Within HISS, cubic MgHf3O4 (No. 221) is found to have a calculated band gap of 0.00 eV.

CsYIn2I5Br (P1) was studied in r2SCAN meta-GGA, where its calculated band gap equals 2.68 eV.

Within N12-SX, PbAg2Se2 (P-3m1) is found to have a calculated band gap of 0.93 eV.

Within DFT (PBEsol), orthorhombic ordered In0.75Al0.25P0.5As0.5 (No. 38) (under uniaxial strain of +1% in the [001] direction) is found to have a calculated band gap of 0.46 eV.

monoclinic Nb10SnPb (No. 12) (uniaxial strain ∥ [100]: -2.25%, transverse dimensions constant) was studied in HSE06 hybrid DFT, where its calculated band gap equals 0.00 eV.

cubic Pd7Ag (No. 225) was studied in HSE12s, where its calculated band gap equals 0.00 eV.

Within HSE06 hybrid DFT, cubic ordered Mg0.25Cd1.75C (No. 215) is found to have a calculated band gap of 0.00 eV.

Within DFT (PBEsol), tetragonal HfSnO4 (No. 119) (+1.6% equibiaxial strain in (110), other strain components zero) is found to have a calculated band gap of 2.91 eV.

Within HSE06 hybrid DFT, trigonal Fe2Co (No. 164) is found to have a calculated band gap of 0.00 eV.

rhombohedral BaB2SnO6 (No. 148) was studied in r2SCANh, where its calculated band gap equals 5.59 eV.

LaRuCoAs2 (I-4m2) (on the lattice of SrRuCoAs2) was studied in HSE12+SOC, where its calculated band gap equals 0.00 eV.

Ni2SnIn (P4/mmm) was studied in HSE12s, where its calculated band gap equals 0.00 eV.

rhombohedral ordered Hg0.4Cd0.6S (No. 160) (at the lattice parameters of Hg2Zn3S5) was studied in GW (G0W0 from r2SCAN), where its calculated band gap equals 1.40 eV.

Within r2SCAN meta-GGA, rhombohedral Sc2In2C (No. 166) is found to have a calculated band gap of 0.00 eV.

Within HSE06 hybrid DFT, Zr2TiSiO8 (Imm2) is found to have a calculated band gap of 4.00 eV.

Within DD-RSH-CAM, rhombohedral YZnPS (No. 166) is found to have a calculated band gap of 1.95 eV.

YNi2GeSb (I4mm) was studied in HSE06 hybrid DFT, where its calculated band gap equals 0.00 eV.

Within HISS+SOC, orthorhombic ordered In0.5Ga0.5P0.75As0.25 (No. 35) is found to have a calculated band gap of 1.78 eV.

Within HSE06 hybrid DFT, tetragonal Sr4SnTe5 (No. 139) is found to have a calculated band gap of 1.24 eV.

V3Mo3Ni2 (R32) was studied in OFR2, where its calculated band gap equals 0.00 eV.

rhombohedral TlSrSCl (No. 160) was studied in MS2, where its calculated band gap equals 2.91 eV.

Within HSE06 hybrid DFT, tetragonal ordered KMg0.5Cd0.5As (No. 115) is found to have a calculated band gap of 1.29 eV.

antifluorite lithium oxide (under uniaxial strain of +1.5% in the [001] direction) was studied in PBEsol+D3(BJ), where its calculated band gap equals 4.92 eV. Experimentally, unstrained Li2O (Fm-3m) has a band gap of 8.0 eV.

tetragonal PbSiN2 (No. 122) (at the lattice parameters of CaSiN2) was studied in HSE06 hybrid DFT, where its calculated band gap equals 0.91 eV.